DFT results

YInAl2N4 (I-4), neutral In vacancy, 40-atom cell
functional: PBEsol
calculated largest spacing between adjacent energy levels near the Fermi level: 1.326 eV
calculated E_LUMO − E_HOMO: 0.021 eV

orthorhombic Cd2MgS3 (Immm, no. 71), selenium incorporated on the sulfur sublattice (site 2 of 2), 1 in every 15 substituted
functional: HSE06
calculated largest spacing between adjacent energy levels near the Fermi level: 1.505 eV
calculated E_LUMO − E_HOMO: 1.505 eV

monoclinic tellurium disulfide (C2, no. 5), bismuth incorporated on the sulfur sublattice, 1 in every 16 substituted
functional: HSE06+D3(BJ)
calculated largest spacing between adjacent energy levels near the Fermi level: 1.216 eV
calculated E_LUMO − E_HOMO: 0.000 eV

hexagonal F6K2Th (P-62m, no. 189), oxygen incorporated on the fluorine sublattice (10-fold site), O doping level: 5.56%
functional: HSE06
calculated largest spacing between adjacent energy levels near the Fermi level: 3.945 eV
calculated E_LUMO − E_HOMO: 3.945 eV
cell spin magnetic moment: 1 μ_B
largest local magnetic moment (spin contribution): 0.916 μ_B

monoclinic zinc tungstate (P2/c, no. 13)
functional: r2SCAN+rVV10
calculated largest spacing between adjacent energy levels near the Fermi level: 3.270 eV
calculated E_LUMO − E_HOMO: 3.270 eV

chalcopyrite CuAlS2 (I-42d), Bi substituting for S, 1 in 16
functional: r2SCAN+D3(BJ)
calculated largest spacing between adjacent energy levels near the Fermi level: 0.862 eV
calculated E_LUMO − E_HOMO: 0.119 eV
measured: undoped CuAlS2 (chalcopyrite, I-42d): band gap 3.5 eV (298 K)

rhombohedral CdI4Mg (R-3m, no. 166), copper incorporated on the cadmium sublattice, 1 in every 4 substituted
functional: HSE06+D3(BJ)
calculated largest spacing between adjacent energy levels near the Fermi level: 1.641 eV
calculated E_LUMO − E_HOMO: 1.224 eV
cell spin magnetic moment: 1 μ_B
largest local magnetic moment (spin contribution): 0.415 μ_B

triclinic Al2Fe3Si3 (P-1, no. 2)
functional: PBEsol
calculated largest spacing between adjacent energy levels near the Fermi level: 0.229 eV
calculated E_LUMO − E_HOMO: 0.229 eV
measured: band gap 0.18 eV (polycrystal, Arrhenius plot of resistivity)

triclinic K2O3SW (P-1, no. 2)
functional: rev-vdW-DF2
calculated largest spacing between adjacent energy levels near the Fermi level: 3.523 eV
calculated E_LUMO − E_HOMO: 3.523 eV

orthorhombic Br4FeLi2 (Cmmm, no. 65), bismuth incorporated on the iron sublattice, 1 in every 4 substituted
functional: HSE06
remark: doubtful
calculated largest spacing between adjacent energy levels near the Fermi level: 1.550 eV

tetragonal AlGa2In3Sb6 (P-4m2, no. 115)
functional: r2SCAN0
calculated largest spacing between adjacent energy levels near the Fermi level: 1.507 eV
calculated E_LUMO − E_HOMO: 1.507 eV

monoclinic HgTe3Zn2 (Cm, no. 8), neutral tellurium-on-mercury antisite defect, supercell of 30 atoms
functional: HSE06
calculated largest spacing between adjacent energy levels near the Fermi level: 1.303 eV
calculated E_LUMO − E_HOMO: 1.303 eV